First-principles data

| Compound | Space group | Theory | E$_{f}$ [eV/atom] | experimental value |
|---|---|---|---|---|
| orthorhombic MnLa$_{2}$N$_{3}$ | Immm | r²SCAN | -1.28 | - |
| monoclinic PdAg$_{2}$P$_{2}$O$_{7}$ | C2/c | r²SCAN | -1.54 | - |
| tetragonal Ru$_{3}$Pr$_{2}$Ge$_{5}$ | P4/mnc | r²SCAN | -0.67 | - |
| CeB2C | R-3m | r²SCAN | -0.60 | - |
| tetragonal Ta$_{2}$Ba$_{3}$O$_{7}$ | I4/mmm | r²SCAN | -3.09 | - |
| trigonal V$_{5}$Tl$_{3}$O$_{14}$ | P31m | r²SCAN | -2.24 | - |
| TiSnO4 | I-4m2 | r²SCAN | -2.52 | - |
| monoclinic LaP$_{5}$ | P2$_{1}$/m | r²SCAN | -0.69 | - |
| tetragonal Bi$_{2}$SmO$_{4}$Br | P4/mmm | r²SCAN | -2.15 | - |
| KCu3S2 | C2/m | r²SCAN | -0.57 | - |
| monoclinic WBa$_{3}$O$_{6}$ | C2/m | r²SCAN | -2.91 | - |
| cubic Ni$_{7}$CaO$_{12}$ | Im-3 | r2SCAN+U | -1.14 | - |
| monoclinic Ga$_{2}$Te$_{3}$ | Cc | r2SCAN+rVV10 | -0.38 | Ga2Te3 (α, F-43m): formation enthalpy = -239 kJ/mol |
| triclinic Mo$_{2}$AlLiO$_{8}$ | P-1 | r²SCAN | -2.42 | - |
| orthorhombic GaLaO$_{3}$ | Imma | r²SCAN | -2.96 | - |
| monoclinic Cu$_{2}$BaF$_{8}$ | C2 | r²SCAN | -2.33 | - |
| pyrochlore Lu$_{2}$Ge$_{2}$O$_{7}$ | Fd-3m | r²SCAN | -2.84 | - |
| orthorhombic Mn$_{2}$SiSe$_{4}$ | Pnma | r²SCAN | -0.76 | - |
| MgCdSi2As4 | I-4 | r²SCAN | -0.31 | - |
| hexagonal NiYP | P6$_{3}$/mmc | r²SCAN | -1.33 | - |
| monoclinic SrSi$_{7}$N$_{10}$ | Pc | r²SCAN | -1.31 | - |
| monoclinic Cr$_{2}$MnSe$_{6}$ | C2/m | r2SCAN+rVV10 | -0.68 | - |
| cubic Sn$_{2}$Dy$_{2}$O$_{7}$ | Fd-3m | r²SCAN | -2.87 | formation enthalpy = -3072 kJ/mol (drop solution calorimetry with the oxides' enthalpies) |
| trigonal Cu$_{2}$BaGeS$_{4}$ | P3$_{1}$21 | r²SCAN | -0.97 | - |